First-principles data

BLYP gives body-centered cubic V a density of states N(E) averaged over approximately E_F ± 0.2 eV of 1.928 states/eV per atom, a mean Fermi speed of 3.724 10⁵ m/s, an orientationally averaged unscreened plasma frequency of 7.955 eV and a direction-averaged ρλ of 3.515 10⁻¹⁶ Ω m². Experiment gives V (Im-3m) a plasma energy of 5.16 eV (Drude fit by eye to infrared optical constants).
HSE12s predicts that IrAgCu3 (Cm) (+2.4% biaxial strain in the (001) plane) has a density of states N(E) averaged over approximately E_F ± 0.2 eV of 0.436 states/eV per atom, a total energy per atom referenced to zero strain of 14.30 meV per atom and an average in-plane stress (tensile positive) of 6.392 GPa.
r2SCAN gives cubic CdZrCu₄ (F4̄3m, cubic) a density of states N(E) averaged over approximately E_F ± 0.2 eV of 0.203 states/eV per atom.
LAK predicts that tetragonal WAl (P4/nmm, tetragonal) has a density of states N(E) averaged over approximately E_F ± 0.2 eV of 0.386 states/eV per atom and a mean Fermi speed of 5.004 10⁵ m/s.
r2SCAN gives ZrTaSnS6 (P3m1) (on the lattice of ZrTaSnSe6) a density of states N(E) averaged over approximately E_F ± 0.2 eV of 0.308 states/eV per atom.
MVS gives triclinic WMo₂ (P1̄, triclinic) (+3% biaxial strain in the (010) plane) a density of states N(E) averaged over approximately E_F ± 0.2 eV of 0.535 states/eV per atom.
r2SCAN predicts that tetragonal RuRh₄Al₅ (P4/mmm, tetragonal) has a density of states N(E) averaged over approximately E_F ± 0.2 eV of 0.226 states/eV per atom.
rVV10 predicts that trigonal PtZrSe₃Te (P3m1, trigonal) has a density of states N(E) averaged over approximately E_F ± 0.2 eV of 0.200 states/eV per atom, a shear modulus (VRH average) of 24.04 GPa, an E_VRH of 59.98 GPa, a C11 of 111.1 GPa, a C12 of 30.64 GPa and a C13 of 21.29 GPa.
r²SCAN+D4 gives Ga3Al2N2As3 (R3m) a density of states N(E) averaged over approximately E_F ± 0.2 eV of 0.089 states/eV per atom.
MS-PBEl predicts that orthorhombic La₃AsS₂ (Immm, orthorhombic) has a density of states N(E) averaged over approximately E_F ± 0.2 eV of 0.436 states/eV per atom.
r²SCAN+SOC gives B11 TiAu (+2.25% shear strain between [110] and [001]) a density of states N(E) averaged over approximately E_F ± 0.2 eV of 0.503 states/eV per atom, a mean Fermi speed of 4.297 10⁵ m/s, a total energy per atom referenced to zero strain of 2.401 meV per atom and a stress in shear of 2.069 GPa.
optB88-vdW predicts that cubic Ba₃MgN (Pm3̄m, cubic) has a density of states N(E) averaged over approximately E_F ± 0.2 eV of 1.088 states/eV per atom.